Computed values

| Formula | Space group | System | measured | Theory | Atomic volume [Å^3/atom] |
|---|---|---|---|---|---|
| tetragonal zircon BiO$_4$V | - | (001) plane strained biaxially by +0.8% | unstrained BiO4V (I41/amd): volume = 14.63 Å³/atom (diffraction) | revTPSS | 14.7 |
| Al2InP3 | P6322 | -3.6% biaxial strain in the (10-10) plane | - | PBEsol+D3(BJ) | 16.5 |
| GaMo$_6$Si | Pm$\bar{3}$ | - | - | PBEsol | 14.6 |
| wurtzite AsGa | P6$_3$mc | (11$\bar{2}$0) plane strained biaxially by -3% | unstrained AsGa (F-43m): volume = 22.59 Å³/atom (diffraction) | Tersoff (force field) | 21.8 |